When NiGeO4 in Cmmm is calculated with r2SCAN, the net magnetic moment μ is 0.00 μ_B/atom.
We ran r2SCAN on NaCl-type lanthanum monotelluride and found that its bulk modulus is 58 GPa. In experiments on it, the bulk modulus is 55 GPa.
We ran r2SCAN on Li18ZnNi3Mn4(CO3)8F18 in P3 and found that its average volume per atom is 8.9 Å³ per atom.
When wurtzite gallium monophosphide is calculated with TASK, the TASK-calculated energy separation between the lowest direct gap and the fundamental gap is 0.00 eV.
When Cu6SnO3 in R-3 is calculated with r2SCAN, the shear modulus μ is 39 GPa and the modulus of elasticity in tension is 107 GPa.
We ran r2SCAN+U on Na3SrFe2(PO4)3 in C2/c and found that its bulk modulus is 87 GPa.
When molybdic anhydride in R3c (temperature: 300) is calculated with r2SCAN+U, the κph ∥ c (300 K, BTE, r2SCAN with Hubbard U) is 5.64 W/(m·K).
When GaAlSe3 in Cc is calculated with r2SCAN+rVV10, the calculated density is 4.47 g/cm3, the E_compound − E_competing phases is 7 meV atom⁻¹ and the cohesion energy is 3.81 eV/atom.
When Li4B3C5 in P63/mmc is calculated with r2SCAN, the average volume per atom is 7.3 Å³ per atom.
We ran r2SCAN on Zr3AlN in Cmcm and found that its bulk modulus is 146 GPa.
When Be7C2N2 in P-4m2 is calculated with r2SCAN, the net magnetic moment μ is 0.00 μ_B/atom.
We ran r2SCAN on NdLuSc2O6 in P21/m and found that its bulk modulus is 178 GPa.
When GeSbSe in P2221 is calculated with r2SCAN+D4, the E_form is -0.16 eV/atom.
When SrNd3Te4 in R-3m is calculated with r2SCAN, the calculated density is 6.43 g/cm3, the E_compound − E_competing phases is 11 meV atom⁻¹ and the density of states at the Fermi level is 0.51 per eV per atom.
When a (010)-oriented Sr2HfTaO6 surface in P21/c is calculated with r2SCAN+rVV10, the E_vac − EF is 2.85 eV.
When Ti2TaVC4 in P63/mmc is calculated with r2SCAN, the net magnetic moment μ is 0.00 μ_B/atom.
We ran r2SCAN+U on CuCrO2 in R-3m and found that its E_form is -1.76 eV/atom. Experiment gives it a formation enthalpy of -670.8 kJ/mol (delafossite 3R, powder, 298 K, third-law analysis of literature emf data with measured heat capacity).
When MgIn2Se2I2 in R-3m (temperature: 300) is calculated with r2SCAN+rVV10, the c-axis phonon thermal conductivity κph at T = 300 K (Boltzmann transport equation, r²SCAN meta-GGA) is 0.59 W/(m·K).
When Na4Li8Sn3P in Pm-3m is calculated with r2SCAN, the calculated density is 2.90 g/cm3, the E_compound − E_competing phases is 58 meV atom⁻¹, the cohesion energy is 2.28 eV/atom and the density of states at the Fermi level is 0.33 per eV per atom.
When GaGe2P in I-42d (carriers: electrons) is calculated with HSE06, the min[E_CB2(k) − E_CB1(k)] for k near the CBM (HSE06, up to 5 eV) is 0.01 eV.
We ran Boltzmann equation in r2SCAN on wurtzite GaN in P63mc (temperature: 500) and found that its average lattice thermal conductivity at 500 K from the Boltzmann transport equation with r2SCAN is 125.43 W/(m·K), its minimum principal component of κph(500 K) from the BTE at the r²SCAN level is 125.27 W/(m·K), its ratio of κL in the most conductive direction to that in the least conductive at 500 K (Boltzmann transport, r²SCAN) is 1.00, its r2SCAN BTE mode-averaged phonon linewidth normalized by frequency at 500 K is 0.30 % and its wave-like tunneling fraction of the lattice thermal conductivity at 500 K from the Boltzmann transport equation with r2SCAN is 0.00 %.
We ran HSE06 on MgZnNiO3 in P3m1 and found that its calculated direct gap Eg^dir is 4.05 eV.
When a (10-12)-oriented ScHfNb4 surface in P-3m1 is calculated with PBEsol, the surface formation energy is 2.05 J m-2.
We ran r2SCAN+U on a (20-1)-oriented Cu2Nb4O11 surface in Cc (remark: may be polar) and found that its surface formation energy is 1.00 J m-2.